First-principles data

Calculations on TaNi₅ in Cmmm with PET-OMat-S (machine-learned potential) yield a lowest zone-centre optic mode frequency (negative when imaginary) of 146.9 cm^-1. Calculations on GdGa₃O₆ in R3 (+2.4% [0001] uniaxial strain) with PBEsol+SOC yield a magnetic moment per atom of 0.70 μB/atom. With LDA (VWN), we obtain for RhPdAs in F-43m a mean density of states in a window of roughly ±0.2 eV centred on E_F of 0.611 states/eV per atom and a mean Fermi velocity ⟨v_F⟩ of 4.125 10⁵ m/s. Calculations on β-yttrium disilicate with HSE06 yield a ΔH_f of -3.44 eV atom⁻¹. Calculations on FeRu₃Cu₂Al₆ in I4mm with HSE06 yield a ΔH_f of -0.55 eV atom⁻¹. Calculations on Ba₂Ag₅LaSe₅S in Cm (+0.5% (010) biaxial strain) with PBEsol yield a lowest zone-centre optic mode frequency (negative when imaginary) of 34.69 cm^-1. Measurements on unstrained AgAlO2 (Pna21) find a band gap of 2.95 eV (powder). Calculations on 2H-silver aluminate (applied [11-20]–[0001] shear of +2.25%) with PBE0 yield a calculated band gap of 3.62 eV. Calculations on AgCu₂PS₄ in Pmn2₁ (-1.6% (001) biaxial strain) with r²SCAN yield a maximum distance from P to its first-shell neighbors of 2.071 Å and an out-of-plane strain ε_⊥ for the (001) orientation of 1.219 %.